According to DFT (r2SCAN), Ti4NbCo5 in P4/mmm (at a pressure of 3 GPa) has a calculated energy band gap of 0.00 eV.
At the optB86b-vdW level, Cs2RbRhF6 in R-3 (applied [11-20]–[0001] shear of +2.25%) shows a calculated energy band gap of 2.19 eV.
At the DFT (r2SCAN) level, L12 PtPd3 in Pm-3m (-1% biaxial strain in the (001) plane) shows a calculated energy band gap of 0.00 eV.
According to HLE16, lonsdaleite Si (applied [1-100]–[0001] shear of +4.5%) has a calculated energy band gap of 1.22 eV. Experiment gives unstrained Si (4-layer polytype, P63/mmc) a band gap of 1.2 eV (optical transmission).
According to hybrid DFT (HSE06), BeCd3Te4 in I-42m has a calculated energy band gap of 2.00 eV.
According to DFT-LDA, BaCu2P4 in Fddd (remark: doubtful: the gap is so narrow that the bands may be crossed or inverted) has a calculated energy band gap of 0.08 eV.
According to hybrid DFT (HSE06), zincblende AlP (+3.6% strain along the [111] axis, no transverse cell relaxation) has a calculated energy band gap of 2.28 eV. Experimentally, unstrained AlP (F-43m) has a band gap of 2.45 eV (300 K, indirect absorption edge).
At the SCAN0 level, MgCd3S3Se in P3m1 (+2.4% biaxial strain in the (0001) plane, other dimensions held) shows a calculated energy band gap of 2.84 eV.
At the PBEsol+DMFT level, TiCuAl2 in P4/mmm shows a calculated energy band gap of 0.00 eV.
At the r2SCAN+rVV10+SOC level, BeHgCd2S4 in R3m shows a calculated energy band gap of 1.14 eV.
According to hybrid DFT (HSE06), TaMoAuPt in Pmmm (lattice parameters set to TaMoRhPt values) has a calculated energy band gap of 0.00 eV.
According to DFT (PBEsol), SrLa in P-6m2 (lattice parameters set to CaLa values) has a calculated energy band gap of 0.00 eV.
At the DFT-LDA level, K5H4F in R-3m (applied [0001]–[11-20] shear of +2.4%) shows a calculated energy band gap of 3.02 eV.
At the hybrid DFT (HSE06) level, SrSbPO6 in P312 (lattice parameters set to SrSbAsO6 values) shows a calculated energy band gap of 4.65 eV.
According to HSEsol, HfSc3Ir2 in Fmm2 has a calculated energy band gap of 0.00 eV.
At the r2SCAN+D3(BJ) level, Hg3As2I2 in C2/m (at a pressure of 1 GPa) shows a calculated energy band gap of 0.00 eV.